First-principles data

[DFT-r2SCAN] CoNi2Sn4 in C2/m: atomic volume = 17.6 Å3/atom
[rev-vdW-DF2] MgIn2Te4 (magnesium indium telluride) in I-42m: net spin moment = 0.00 μ_B/atom
[DFT-r2SCAN] Cs3TlF6 in R-3c: ΔH_f = -2.65 eV/atom
[DFT-PBE] K2Be3Se4 in C222: atomic volume = 22.0 Å3/atom
[DFT-r2SCAN] antifluorite magnesium silicide: atomic volume = 21.2 Å3/atom [experiment: volume 21.34 Å³/atom (diffraction)]
[DFT-r2SCAN] U2O5 (diuranium pentoxide) in R3m: crystallographic density D_x = 10.67 g/cm^3, energy relative to competing phases = 197 meV atom⁻¹, energy of cohesion = 6.92 eV/atom [experiment: U2O5 (monoclinic): density 10.5 g/cm³]
[DFT-r2SCAN] Th3P4-type Sm3Te4: crystallographic density D_x = 7.53 g/cm^3, density of states at the Fermi level = 0.692 per eV per atom
[r²SCAN+rVV10] CrNbOF5 in P1: crystallographic density D_x = 4.15 g/cm^3, energy relative to competing phases = 41 meV atom⁻¹, energy of cohesion = 5.33 eV/atom
[r²SCAN+U] LaBi3Fe4O12 in R3c: crystallographic density D_x = 7.90 g/cm^3, energy relative to competing phases = 12 meV atom⁻¹
[r²SCAN+rVV10] KAs4O6F in C2/m: atomic volume = 16.0 Å3/atom
[DFT-PBE] Ba2UO2(PO4)2 in C2/m: atomic volume = 16.3 Å3/atom [experiment: volume 15.35 Å³/atom (293 K, diffraction)]
[r²SCAN+U] Li2BaNiO4 in I-42m: first-step weight loss due to O2 release = 5.8 %
[r²SCAN+rVV10] HgP2 in Pna21: net spin moment = 0.00 μ_B/atom
[r²SCAN+D4] tetragonal germanium phosphide in I4mm: crystallographic density D_x = 4.88 g/cm^3, energy relative to competing phases = 76 meV atom⁻¹, density of states at the Fermi level = 0.19 per eV per atom [experiment: density 4.9 g/cm³ (tetragonal high-pressure phase (distorted NaCl), quenched, X-ray density)]
[DFT-r2SCAN] CrAl8 in P63/mcm: net spin moment = 0.00 μ_B/atom
[r²SCAN+U] Ca5Fe3O12 in P-1: net spin moment = 0.50 μ_B/atom
[DFT-HSE06] Tl2InBr3 in Cmcm: theoretical electronic band gap = 2.19 eV
[HSE06+D3] Pd2PtS6 in P-1: theoretical min. direct gap = 1.68 eV, crystallographic density D_x = 6.09 g/cm^3, energy relative to competing phases = 33 meV atom⁻¹
[HSEsol] cubic cesium silver antimony bromide: atomic volume = 34.2 Å3/atom
[DFT-r2SCAN] NaTcO(AsO4) in C2/c: theoretical min. direct gap = 1.33 eV
[r²SCAN+rVV10] ZrTi2N3I3 in Pmmn: ΔH_f = -1.46 eV/atom
[Slack's formula on r²SCAN+rVV10's elastic constants] AgBiSnSe3 in C2/m: κ_lat at room temperature from Slack's equation = 0.8 W/(m K)
[DFT-r2SCAN] CaPd4Cd3 in I4/mmm: ΔH_f = -0.52 eV/atom
[r²SCAN+D4] (C4H4N2)(CNBr)2 in C2/m: crystallographic density D_x = 2.08 g/cm^3, energy relative to competing phases = 459 meV atom⁻¹
[r²SCAN+rVV10] PaF5 (protactinium pentafluoride) in I4/m: ΔH_f = -3.98 eV/atom
[DFT-HSE06] Lu2Bi2Hf3S12 in C2/m: theoretical min. direct gap = 2.02 eV
[r²SCAN+rVV10] K2NiO2 in I4/mmm: maximum atomic magnetic moment μ_max = 1.29 μB, volume magnetization μ_0M = 0.00 T, E(lowest non-FM order) − E(FM) = -8 meV per magnetic atom
[DFT-r2SCAN] K2BaO2 in P-3m1: crystallographic density D_x = 3.87 g/cm^3, energy relative to competing phases = 40 meV atom⁻¹, energy of cohesion = 3.65 eV/atom
[r²SCAN+U] Cs2NiPdF8 in P4/mmm: crystallographic density D_x = 4.72 g/cm^3
[r²SCAN+rVV10] Bi2O3 (bismuth oxide) in R-3c: ΔH_f = -1.31 eV/atom [experiment: Bi2O3 (P21/c): formation enthalpy -138 kcal/mol (298 K)]
[DFT-PBE] monoclinic silver orthovanadate: crystallographic density D_x = 5.92 g/cm^3, energy relative to competing phases = -24 meV atom⁻¹, energy of cohesion = 4.30 eV/atom
[r²SCAN+U] LiCo2GeO5 in P-1: maximum atomic magnetic moment μ_max = 2.59 μB, volume magnetization μ_0M = 0.00 T, E(lowest non-FM order) − E(FM) = -27 meV per magnetic atom